Computed values

[vdW-DF2] AlB3N2Sb2 (Cm, monoclinic): density of electronic states g(E) within roughly 0.2 eV on either side of the Fermi level = 0.210 states/eV per atom
[PBE] PdAuPb4 (I422, tetragonal), under biaxial strain of +2.4% in the (001) plane: density of electronic states g(E) within roughly 0.2 eV on either side of the Fermi level = 0.479 states/eV per atom, mean in-plane stress σ∥ (positive = tensile) = 1.549 GPa
[r²SCAN] CoNi2Cu2 (I4/mmm, tetragonal): density of electronic states g(E) within roughly 0.2 eV on either side of the Fermi level = 0.876 states/eV per atom, spin polarization near EF = -66.73 %, largest atomic spin magnetic moment = 1.947 μ_B
[TPSS] bismuth-IV (Cmce, orthorhombic): density of electronic states g(E) within roughly 0.2 eV on either side of the Fermi level = 0.556 states/eV per atom
[LDA (VWN)] AuBiPF (P3m1, trigonal): density of electronic states g(E) within roughly 0.2 eV on either side of the Fermi level = 0.518 states/eV per atom, average electron speed at the Fermi level = 5.241 10⁵ m/s
[PBEsol] B20 manganese monosilicide (P213, cubic): density of electronic states g(E) within roughly 0.2 eV on either side of the Fermi level = 0.681 states/eV per atom, spin polarization near EF = -36.89 %, largest atomic spin magnetic moment = 0.925 μ_B [experiment: ordered moment 0.4 μB (cubic B20, for Mn, helimagnetic ordered state)]
[PBEsol] TaWCrN3 (P-6, hexagonal): density of electronic states g(E) within roughly 0.2 eV on either side of the Fermi level = 0.455 states/eV per atom, spin polarization near EF = 70.60 %, largest atomic spin magnetic moment = 2.053 μ_B
[PBEsol] PtPdNi2Ge4 (Pm), -2.25% uniaxial strain along [010]: density of electronic states g(E) within roughly 0.2 eV on either side of the Fermi level = 0.368 states/eV per atom, strain energy = 2.468 meV/atom, σ_uniaxial (tensile > 0) = -2.256 GPa
[PBE+D3(BJ)] Au2AgIn2 (P3m1, trigonal) (remark: doubtful): density of electronic states g(E) within roughly 0.2 eV on either side of the Fermi level = 0.333 states/eV per atom
[PBEsol] AgCu (P4/mmm, tetragonal), +1.5% [001] uniaxial strain: density of electronic states g(E) within roughly 0.2 eV on either side of the Fermi level = 0.280 states/eV per atom, average electron speed at the Fermi level = 10.07 10⁵ m/s
[vdW-DF-C09] SnGe (Imm2, orthorhombic), (001) biaxial strain, ε∥ = +1%, ε⊥ = 0: density of electronic states g(E) within roughly 0.2 eV on either side of the Fermi level = 0.065 states/eV per atom
[PBEsol] CoBC (P-6m2), at 3 GPa: density of electronic states g(E) within roughly 0.2 eV on either side of the Fermi level = 1.022 states/eV per atom, average electron speed at the Fermi level = 1.934 10⁵ m/s, spin polarization near EF = -85.91 %, largest atomic spin magnetic moment = 1.526 μ_B
[r²SCAN] Zr2Al (I4/mcm, tetragonal), under biaxial strain of -1% in the (001) plane: density of electronic states g(E) within roughly 0.2 eV on either side of the Fermi level = 0.949 states/eV per atom, strain energy = 1.776 meV/atom, mean in-plane stress σ∥ (positive = tensile) = -1.579 GPa
[revPBE] Ba2NbSnO6 (P4/mmm, tetragonal), under biaxial strain of -1.5% in the (001) plane (remark: doubtful): density of electronic states g(E) within roughly 0.2 eV on either side of the Fermi level = 0.166 states/eV per atom
[PBEsol] TiCo2Al (P4/mmm, tetragonal), under biaxial strain of +3% in the (110) plane: density of electronic states g(E) within roughly 0.2 eV on either side of the Fermi level = 0.724 states/eV per atom, average electron speed at the Fermi level = 2.564 10⁵ m/s, spin polarization near EF = 27.34 %, largest atomic spin magnetic moment = 0.415 μ_B [experiment: unstrained TiCo2Al (Fm-3m): ordered moment 0.35 μB (for Co)]
[LAK] Nb2AsP (Imm2, orthorhombic) (remark: doubtful): density of electronic states g(E) within roughly 0.2 eV on either side of the Fermi level = 0.147 states/eV per atom
[r2SCAN+rVV10] Li4NbO4 (I4/m, tetragonal), at 4 GPa: density of electronic states g(E) within roughly 0.2 eV on either side of the Fermi level = 0.028 states/eV per atom
[r²SCAN] GdPtHgMg (F-43m), at 1.5 GPa: density of electronic states g(E) within roughly 0.2 eV on either side of the Fermi level = 0.540 states/eV per atom, spin polarization near EF = -0.81 %, largest atomic spin magnetic moment = 7.082 μ_B
[PBE] BFN (Ba2FeNbO6) (Pmm2, orthorhombic): density of electronic states g(E) within roughly 0.2 eV on either side of the Fermi level = 0.234 states/eV per atom, spin polarization near EF = -55.38 %, largest atomic spin magnetic moment = 3.575 μ_B
[optB88-vdW] rocksalt niobium(IV) carbide, under biaxial strain of +0.8% in the (001) plane: density of electronic states g(E) within roughly 0.2 eV on either side of the Fermi level = 0.389 states/eV per atom, average electron speed at the Fermi level = 7.734 10⁵ m/s, strain energy = 3.133 meV/atom, mean in-plane stress σ∥ (positive = tensile) = 5.463 GPa
[MS2] Hf3VCN3 (I4mm) (remark: doubtful): density of electronic states g(E) within roughly 0.2 eV on either side of the Fermi level = 0.447 states/eV per atom
[PBEsol] Li2Cu2WS4 (I-42m, tetragonal): density of electronic states g(E) within roughly 0.2 eV on either side of the Fermi level = 0.801 states/eV per atom
[PBE] Ga3BIn (Pm-3m): density of electronic states g(E) within roughly 0.2 eV on either side of the Fermi level = 0.486 states/eV per atom
[PBE+D3(BJ)] CdMg3O4 (P4mm) (remark: doubtful): density of electronic states g(E) within roughly 0.2 eV on either side of the Fermi level = 0.028 states/eV per atom
[LDA] WSiC2 (P63mc, hexagonal), (0001) biaxial strain, ε∥ = +3%, ε⊥ = 0: density of electronic states g(E) within roughly 0.2 eV on either side of the Fermi level = 0.486 states/eV per atom
[PBEsol] AuZn2 (I4/mmm, tetragonal), +0.75% [110] uniaxial strain: density of electronic states g(E) within roughly 0.2 eV on either side of the Fermi level = 0.261 states/eV per atom, average electron speed at the Fermi level = 11.98 10⁵ m/s, σ_uniaxial (tensile > 0) = 0.856 GPa
[r²SCAN] Ti2NbCN2 (I4mm, tetragonal), at the lattice parameters of Hf2NbCN2: density of electronic states g(E) within roughly 0.2 eV on either side of the Fermi level = 0.376 states/eV per atom
[WC] Mg5Au (R32, rhombohedral): density of electronic states g(E) within roughly 0.2 eV on either side of the Fermi level = 0.311 states/eV per atom
[PBE] Pb2SbNbTe6 (P-3m1, trigonal): density of electronic states g(E) within roughly 0.2 eV on either side of the Fermi level = 0.624 states/eV per atom
[PBEsol] VHfCN (R3m, rhombohedral): density of electronic states g(E) within roughly 0.2 eV on either side of the Fermi level = 0.439 states/eV per atom, average electron speed at the Fermi level = 4.104 10⁵ m/s
[PBEsol] Mn2ReCSn (P4/mmm): density of electronic states g(E) within roughly 0.2 eV on either side of the Fermi level = 0.569 states/eV per atom, spin polarization near EF = -25.26 %, largest atomic spin magnetic moment = 1.335 μ_B
[TPSS] fcc niobium metal (remark: doubtful): density of electronic states g(E) within roughly 0.2 eV on either side of the Fermi level = 1.500 states/eV per atom